Computed values

When cesium lead cobalt hydride (CsPbCoH₆) (Cm, #8) is calculated with r²SCAN, the calculated E_g (direct) is 1.959 eV. We ran r²SCAN on Sn2Ge3Se2Te3 (Imm2) (+3% uniaxial strain along [001]) and found that its energy difference ΔE with respect to the unstrained lattice is 1.741 meV atom⁻¹ and its uniaxial stress (tension positive) is 0.631 GPa. When SrTiO3 (I4/m) (-1% biaxial strain in the (001) plane) is calculated with PET-OMAD-S (machine-learned potential), the energy difference ΔE with respect to the unstrained lattice is 0.761 meV atom⁻¹ and the mean in-plane stress (negative in compression) is -0.940 GPa. When AsAt₃ (R3̄, #148) is calculated with rev-vdW-DF2, the formation energy from the elements is -0.3 eV/atom. We ran evGW0@r²SCAN on tetragonal calcium titanate (I4/mcm, #140) (-0.75% uniaxial strain along [110]) and found that its calculated E_g (direct) is 4.479 eV. When unstrained CaTiO3 (orthorhombic perovskite, Pnma) is measured, the smallest direct gap is 3.5 eV (Gamma-Gamma, approximate). When intermetallic TiNiAl₆ (C2, #5) (-2.4% uniaxial strain along [100]) is calculated with OFR2, the average DOS within approximately ±0.4 eV of the Fermi level is 0.396 states/eV per atom. We ran MS-B86bl on barium yttrium oxide (Ba₇Y₃O₂) (Cmmm, #65) and found that its average DOS within approximately ±0.4 eV of the Fermi level is 1.451 states/eV per atom. When In₃Al₂PSb₄ (C2, #5) (+3% biaxial strain in the (001) plane) is calculated with GGA-PBEsol, the energy difference ΔE with respect to the unstrained lattice is 13.39 meV atom⁻¹ and the mean in-plane stress (negative in compression) is 2.475 GPa. When barium gallium oxide (Ba₃Ga₂O₆) (I4/mmm, #139) is calculated with GGA-PBEsol, the calculated E_g (direct) is 1.513 eV. We ran mBEEF on scandium chromium carbide (ScCrC₂) (P4/nmm, #129) and found that its average DOS within approximately ±0.2 eV of the Fermi level is 0.472 states/eV per atom. We ran PET-OMAD-S (machine-learned potential) on Cu3AlTe4 (I-42m) and found that its softest optical mode frequency at q = 0 (negative if unstable) is 52.86 cm⁻¹. We ran vdW-DF-C09 on lead tin telluride (Pb₄Sn₃Te₇) (R3m, #160) and found that its calculated VBM–CBM gap is 0.5 eV. We ran HSE on intermetallic NbNi₂Fe (P4/mmm, #123) (remark: doubtful: it includes the strain energy of another functional's geometry) and found that its formation energy from the elements is 0.0 eV/atom. We ran r²SCAN on C14H18Br2At2N2 (P-1) (+1.5% uniaxial strain along [100], other dimensions held) (remark: doubtful) and found that its hole effective mass m_h* harmonically averaged over directions is 3.954 mₑ. When GaO (gallium monoxide) (Imm2, #44) is calculated with r²SCAN-L, the hole effective mass m_h* harmonically averaged over directions is 0.548 mₑ. When SO₃ (sulphur trioxide) (P4̄2₁c, #114) (at 4 GPa) is calculated with PBEsol+D3, the calculated E_g (direct) is 5.959 eV. We ran r²SCAN+SOC on CaGe₂S₃ (P3̄m1, #164) and found that its formation energy from the elements is -0.9 eV/atom. We ran r²SCAN+rVV10 on gallium aluminum nitride (Ga₂AlN₃) (Cm, #8) (Cm order with 44% unlike pairs) (remark: doubtful: it includes the strain energy of another functional's geometry) and found that its formation energy from the elements is -1.1 eV/atom. When Sr₂GeO₂S₂ (C2/m, #12) is calculated with r²SCAN, the mean atomic volume is 18 A^3/atom. When PbSiTeO₆ (P6̄c2, #188) is calculated with HSE, the calculated E_g (direct) is 4.082 eV. When Ti5Co (P4/mmm) is calculated with PET-OMat-S (machine-learned potential), the softest optical mode frequency at q = 0 (negative if unstable) is 93.42 cm⁻¹. We ran WC on Pb₄Hg₃S₆Se (R3m, #160) and found that its hole effective mass m_h* harmonically averaged over directions is 0.874 mₑ. We ran rev-vdW-DF2 on platinum telluride (PtTe) (R3̄m, #166) and found that its mean atomic volume is 23 A^3/atom. Experiment gives it a volume of 22.65 Å³/atom (diffraction). We ran r²SCANh on LaPS (Pnma, #62) (+3% uniaxial strain along [100], other dimensions held) and found that its calculated VBM–CBM gap is 0.9 eV. When Mo₂O₂ICl₇ (P1, #1) is calculated with rev-vdW-DF2, the average electron effective mass is 1.26 mₑ. We ran HSE on iron cobalt tin germanide (Fe₈Co₄SnGe₃) (P4̄3m, #215) and found that its net spin moment is 1.9 μ_B/atom. We ran HSE on ZnGa₂SeTe₃ (P1, #1) (P1 order with 50% unlike pairs) and found that its calculated VBM–CBM gap is 1.8 eV. When hafnium vanadium carbide (HfV₂C₂) (Immm, #71) is calculated with HSE, the calculated VBM–CBM gap is 0.0 eV. We ran GGA-PBEsol on intermetallic Ni₄Al₃ (I4/mmm, #139) and found that its formation energy from the elements is -0.4 eV/atom. When AuF3 (C2/m) is calculated with r²SCAN+D3(BJ), the mean atomic volume is 15 A^3/atom. When vanadium platinum nitride (V₃PtN) (Pm3̄m, #221) is calculated with HSE, the softest optical mode frequency at q = 0 (negative if unstable) is 149.0 cm⁻¹. When AuBSe₂ (I4̄2d, #122) is calculated with GGA-PBEsol, the mean atomic volume is 19 A^3/atom.